DFT results

Crystal & Space group & System & measured & Functional & Result \\
\hline
monoclinic AgAu$_4$Hf & C2/m & - & - & DFT-PBEsol & cell parameter a 4.915 Å; lattice parameter b 8.649 Å; lattice parameter c 4.955 Å; volumetric mass density 16.94 g/cm³; average nearest-neighbor distance ⟨d$_{NN}$⟩ 2.844 Å \\
TaWS3Te & P3m1 & +2% uniaxial strain along [1-100] & - & r2SCAN+D3(BJ) & cell parameter a 3.380 Å; lattice parameter c 12.61 Å; volumetric mass density 7.929 g/cm³; average nearest-neighbor distance ⟨d$_{NN}$⟩ 2.491 Å; min. Ta–1NN distance 2.467 Å; longest Ta bond length in the first coordination shell 2.490 Å \\
rhombohedral MoZn$_3$O$_6$ & R3 & -2% biaxial strain in the (0001) plane & - & DFT-r2SCAN & cell parameter a 5.080 Å; lattice parameter c 14.07 Å; volumetric mass density 6.148 g/cm³; average nearest-neighbor distance ⟨d$_{NN}$⟩ 1.890 Å; min. Mo–1NN distance 1.820 Å; longest Mo bond length in the first coordination shell 1.820 Å \\
Na2NiPd2 & C2/m & - & - & DFT-PBEsol & cell parameter a 6.584 Å; lattice parameter b 9.045 Å; lattice parameter c 4.068 Å; volumetric mass density 5.535 g/cm³; average nearest-neighbor distance ⟨d$_{NN}$⟩ 2.642 Å; average bond length from Pd to its 4 closest atoms 2.507 Å \\
TeO2 & C2 & at 1.5 GPa & TeO2 (tetragonal, P41212) at ambient pressure: density = 5.99 g/cm³ (298 K, X-ray density) & DFT-PBEsol & cell parameter a 6.959 Å; lattice parameter b 4.635 Å; lattice parameter c 5.325 Å; volumetric mass density 6.190 g/cm³; average nearest-neighbor distance ⟨d$_{NN}$⟩ 1.940 Å; longest O bond length in the first coordination shell 2.001 Å \\
orthorhombic WSi$_2$C$_3$ & Imm2 & -0.75% uniaxial strain along [001] & - & DFT-r2SCAN & cell parameter a 3.039 Å; lattice parameter b 9.635 Å; lattice parameter c 4.578 Å; volumetric mass density 6.838 g/cm³; average nearest-neighbor distance ⟨d$_{NN}$⟩ 1.901 Å; min. Si–1NN distance 1.872 Å \\
Mg7ZnGe4 & P-43m & - & - & DFT-r2SCAN & cell parameter a 6.314 Å; volumetric mass density 3.470 g/cm³; average nearest-neighbor distance ⟨d$_{NN}$⟩ 2.723 Å \\
hexagonal Ga$_5$IrZr$_3$ & P$\bar{6}$2m & - & - & DFT-r2SCAN & cell parameter a 6.671 Å; lattice parameter c 4.045 Å; volumetric mass density 8.675 g/cm³; average nearest-neighbor distance ⟨d$_{NN}$⟩ 2.626 Å \\
monoclinic LaHS$_2$ & P2$_1$/m & - & - & DFT-r2SCAN & cell parameter a 5.568 Å; lattice parameter b 4.489 Å; lattice parameter c 7.575 Å; volumetric mass density 3.779 g/cm³; average nearest-neighbor distance ⟨d$_{NN}$⟩ 2.109 Å; β angle of the conventional unit cell 108.7 ° \\
cubic PdFe$_3$C & Pm$\bar{3}$m & - & - & DFT-r2SCAN & cell parameter a 3.867 Å; volumetric mass density 8.210 g/cm³; average nearest-neighbor distance ⟨d$_{NN}$⟩ 2.094 Å \\
monoclinic AuGeTe$_4$ & C2/m & - & - & DFT-PBEsol & cell parameter a 12.63 Å; lattice parameter b 4.175 Å; lattice parameter c 7.085 Å; volumetric mass density 8.325 g/cm³; average nearest-neighbor distance ⟨d$_{NN}$⟩ 2.814 Å; β angle of the conventional unit cell 123.6 ° \\
Zn2Mg2SeTe3 & R3m & -1% uniaxial strain along [11-20] & - & DFT-HSE06 & cell parameter a 4.367 Å; lattice parameter c 43.04 Å; volumetric mass density 4.524 g/cm³; average nearest-neighbor distance ⟨d$_{NN}$⟩ 2.628 Å; min. Se–1NN distance 2.478 Å; longest Se bond length in the first coordination shell 2.625 Å \\
AgZn2I5 & P1 & at 1.5 GPa & - & DFT-r2SCAN & cell parameter a 6.228 Å; lattice parameter b 7.131 Å; lattice parameter c 7.424 Å; volumetric mass density 5.361 g/cm³; average nearest-neighbor distance ⟨d$_{NN}$⟩ 2.602 Å; min. I–1NN distance 2.537 Å \\
SrAg3Al2 & P6/mmm & - & - & DFT-r2SCAN & cell parameter a 5.791 Å; lattice parameter c 4.269 Å; volumetric mass density 6.229 g/cm³; average nearest-neighbor distance ⟨d$_{NN}$⟩ 2.817 Å; average bond length from Al to its 6 closest atoms 2.711 Å \\
BaS2 & I4/mcm & +1% biaxial strain in the (001) plane & unstrained BaS2 (YbS2 type, C2/c): density = 3.84 g/cm³ (single crystal, X-ray density, X-ray diffraction) & DFT-r2SCAN & cell parameter a 6.427 Å; lattice parameter c 8.154 Å; volumetric mass density 3.973 g/cm³; average nearest-neighbor distance ⟨d$_{NN}$⟩ 2.501 Å; min. S–1NN distance 2.108 Å; longest S bond length in the first coordination shell 2.108 Å \\
monoclinic CdTlFBr$_2$ & P2$_1$/m & - & - & r2SCAN+rVV10 & cell parameter a 7.938 Å; lattice parameter b 4.045 Å; lattice parameter c 8.785 Å; volumetric mass density 6.157 g/cm³; average nearest-neighbor distance ⟨d$_{NN}$⟩ 2.505 Å; β angle of the conventional unit cell 108.6 ° \\
monoclinic Cd$_2$Cu$_2$Ba$_2$S$_5$ & C2/m & -1% uniaxial strain along [001] & - & DFT-r2SCAN & cell parameter a 14.72 Å; lattice parameter b 4.108 Å; lattice parameter c 9.113 Å; volumetric mass density 5.160 g/cm³; average nearest-neighbor distance ⟨d$_{NN}$⟩ 2.523 Å; min. Cu–1NN distance 2.281 Å \\
trigonal InLiRbCsH$_6$ & P3m1 & +0.8% biaxial strain in the (0001) plane & - & DFT-r2SCAN & cell parameter a 6.256 Å; lattice parameter c 5.132 Å; volumetric mass density 3.304 g/cm³; average nearest-neighbor distance ⟨d$_{NN}$⟩ 2.204 Å; min. Li–1NN distance 2.052 Å; longest Li bond length in the first coordination shell 2.056 Å \\
trigonal Al$_3$Cu$_3$SeS$_5$ & P31m & - & - & DFT-PBEsol & cell parameter a 6.492 Å; lattice parameter c 6.159 Å; volumetric mass density 3.773 g/cm³; average nearest-neighbor distance ⟨d$_{NN}$⟩ 2.231 Å \\
tetragonal HgTl$_2$SiSe$_4$ & I$\bar{4}$2m & - & a = 8.003, c = 6.688 Å (tetragonal), density = 7.39 g/cm³ (tetragonal, X-ray density) & DFT-HSE06 & cell parameter a 8.134 Å; lattice parameter c 6.786 Å; volumetric mass density 7.052 g/cm³; average nearest-neighbor distance ⟨d$_{NN}$⟩ 2.614 Å; min. Hg–1NN distance 2.705 Å; longest Hg bond length in the first coordination shell 2.705 Å \\
rhombohedral VN$_2$S$_6$ & R3 & +1.5% biaxial strain in the (0001) plane & - & r2SCAN+D3(BJ) & cell parameter a 5.602 Å; lattice parameter c 17.56 Å; volumetric mass density 2.832 g/cm³; average nearest-neighbor distance ⟨d$_{NN}$⟩ 1.772 Å; min. V–1NN distance 2.317 Å; longest V bond length in the first coordination shell 2.324 Å \\
HfGeO4 & I41/amd & - & - & DFT-r2SCAN & cell parameter a 6.671 Å; lattice parameter c 6.258 Å; volumetric mass density 7.516 g/cm³; average nearest-neighbor distance ⟨d$_{NN}$⟩ 1.804 Å; average bond length from Ge to its 4 closest atoms 1.742 Å \\
trigonal Cd$_6$SSe$_5$ & P3m1 & - & - & DFT-r2SCAN & cell parameter a 4.310 Å; lattice parameter c 21.09 Å; volumetric mass density 5.392 g/cm³; average nearest-neighbor distance ⟨d$_{NN}$⟩ 2.626 Å \\
orthorhombic AlCoRu & Cmcm & -1.6% biaxial strain in the (001) plane & - & DFT-r2SCAN & cell parameter a 4.149 Å; lattice parameter b 8.559 Å; lattice parameter c 4.267 Å; volumetric mass density 8.197 g/cm³; average nearest-neighbor distance ⟨d$_{NN}$⟩ 2.478 Å; min. Co–1NN distance 2.467 Å \\
trigonal Al$_2$Ga$_2$N$_3$P & P3m1 & -0.8% biaxial strain in the (0001) plane & - & DFT-r2SCAN & cell parameter a 3.271 Å; lattice parameter c 10.90 Å; volumetric mass density 4.381 g/cm³; average nearest-neighbor distance ⟨d$_{NN}$⟩ 1.960 Å; min. Ga–1NN distance 1.963 Å; longest Ga bond length in the first coordination shell 2.194 Å \\
orthorhombic GaBiO$_3$ & Pcca & +0.75% biaxial strain in the (010) plane & GaBiO3 (Pcca): a = 5.416, b = 5.133, c = 9.937 Å (time-of-flight neutron powder diffraction, on the paper's own axes) & DFT-r2SCAN & cell parameter a 5.472 Å; lattice parameter b 5.108 Å; lattice parameter c 10.04 Å; volumetric mass density 7.729 g/cm³; average nearest-neighbor distance ⟨d$_{NN}$⟩ 1.918 Å; min. Ga–1NN distance 1.849 Å \\
cubic SnCuSb & F$\bar{4}$3m & - & - & DFT-r2SCAN & cell parameter a 6.516 Å; volumetric mass density 7.300 g/cm³; average nearest-neighbor distance ⟨d$_{NN}$⟩ 2.821 Å; average bond length from Cu to its 8 closest atoms 2.821 Å \\
monoclinic Pd$_2$Te$_2$IBr$_3$ & Pm & - & - & r2SCAN+rVV10 & cell parameter a 6.825 Å; lattice parameter b 3.912 Å; lattice parameter c 8.854 Å; volumetric mass density 6.302 g/cm³; average nearest-neighbor distance ⟨d$_{NN}$⟩ 2.700 Å; β angle of the conventional unit cell 111.5 ° \\
NiZnGa & Amm2 & - & - & DFT-r2SCAN & cell parameter a 4.131 Å; lattice parameter b 5.159 Å; lattice parameter c 8.306 Å; volumetric mass density 7.272 g/cm³; average nearest-neighbor distance ⟨d$_{NN}$⟩ 2.432 Å \\
Mg2Cd3Se5 & I-4m2 & - & - & DFT-r2SCAN & cell parameter a 4.292 Å; lattice parameter c 30.15 Å; volumetric mass density 4.668 g/cm³; average nearest-neighbor distance ⟨d$_{NN}$⟩ 2.606 Å \\
Ti3Co2Cu3 & P-62m & - & - & DFT-r2SCAN & cell parameter a 6.542 Å; lattice parameter c 2.850 Å; volumetric mass density 7.106 g/cm³; average nearest-neighbor distance ⟨d$_{NN}$⟩ 2.462 Å \\
hexagonal SnTa$_4$C$_2$As & P$\bar{6}$m2 & - & - & DFT-r2SCAN & cell parameter a 3.300 Å; lattice parameter c 12.70 Å; volumetric mass density 13.06 g/cm³; average nearest-neighbor distance ⟨d$_{NN}$⟩ 2.354 Å \\